Calculated properties

crystal; space group; case; method; remark; theoretical band gap [eV]; measured
orthorhombic SnCd3S2Te2; Pmm2, No. 25; -; GGA-PBEsol; -; 0.00; -
orthorhombic BaS3 (barium trisulfide); Aea2, No. 41; -; HSE; -; 2.24; BaS3 (P-421m): band gap 2.51 eV (nanostructure, diffuse reflectance)
hexagonal YAsO4 (yttrium arsenate); P6_222, No. 180; -; HSE; -; 6.05; -
ScInAl; P-6m2; (11-20) surface, 9.3 Å film; HSE; -; 0.00; -
monoclinic BeP2 (beryllium diphosphide); P2_1/c, No. 14; -; HSEsol; -; 1.66; -
rhombohedral GaMo2C; R3m, No. 160; (11-20) surface plane, 9.0-Å-thick slab; HSE; -; 0.00; bulk GaMo2C (MAX phase): band gap 0 eV (a metal, no gap)
TaMo2; P4/mmm; (110) surface, 6.7 Å film; HSE; -; 0.00; -
orthorhombic BaZnO2 (barium zincate); Pna2_1, No. 33; (0 1 0) surface plane, 11.0-Å-thick slab; r2SCAN+D3(BJ); -; 2.61; -
monoclinic CoMnO4; C2/m, No. 12; 2D sheet, 3-layer-thick film; HSE06+D3(BJ); -; 2.56; -
monoclinic Y3Ge2Si2; C2/m, No. 12; -; vdW-DF3-opt1; -; 0.00; -
V3Mo2Rh; P4/mmm; (101) surface, 8.6 Å film; LDA; -; 0.00; -
tetragonal CuAgCs2Br6; I4/mmm, No. 139; -; HISS+SOC; -; 0.96; -
orthorhombic Al2InAs3; Pmn2_1, No. 31; -; HISS; -; 1.94; -
monoclinic AgW6; C2/m, No. 12; (1 1 0) surface plane, 8.1-Å-thick slab; GGA-PBEsol; -; 0.00; -
tetragonal TaNiO4; I4_1md, No. 109; (1 0 0) surface plane, 9.8-Å-thick slab; HSE; -; 1.52; -
Fr2SnI4; I4/mmm; (001) surface, 9.6 Å film; GGA-PBEsol; -; 0.81; -
tetragonal Sc5As4Se; I4/m, No. 87; (1 1 0) surface plane, 6.0-Å-thick slab; HSE; -; 0.00; -
Sr2MnTeO6; I4/m; (100) surface, 5.6 Å film; HISS; not the ground state; 2.72; -
orthorhombic Au6Pd5Cr; Immm, No. 71; (0 0 1) surface plane, 6.0-Å-thick slab; PBEsol+DMFT; not the ground state; 0.00; -
TeSePtS6; Cm; -; HSE06+D3; -; 1.16; -
ScLa4Mg3; -; (110)-oriented slab, roughly 11 angstroms thick; HSE03; -; 0.00; -
CuRh2W; -; (100)-oriented slab, ~8 Å thick ({110} of the parent tetragonal lattice); WC; -; 0.00; -
Na2ScSbSe4; P2/m; -; DD-r2SCANH; -; 1.99; -
Ag; -; (311) film, about 10 Å thick, with Al for the outermost Ag; HSE; -; 0.00; -